Calculated properties

crystal, symmetry, system, functional, volume [Å³ per atom], lab value
intermetallic CoPd5, Cmmm, at 2.5 gigapascals, PET-OMat-S (machine-learned potential), 14, -
Ca4HfPtO8, P2/m, -3% biaxial strain in the (010) plane, PET-OMAD-S (machine-learned potential), 12, -
ordered In0.5Al0.5Sb, P6_3mc, -, r²SCAN+D3(BJ), 30, -
O, Cmme, -, rVV10, 12, -
Bi2TeO6, Cmce, -, MACE-MPA-0 (machine-learned potential), 14, -
Nb3Au2, I4/mmm, -, HSE, 18, volume = 17.34 Å³/atom (diffraction)
Sc2PBi, P6_3/mmc, -, GGA-PBEsol, 22, -
ordered Hg0.5Mg0.25Zn0.25Se, Ama2, -, r²SCAN, 27, -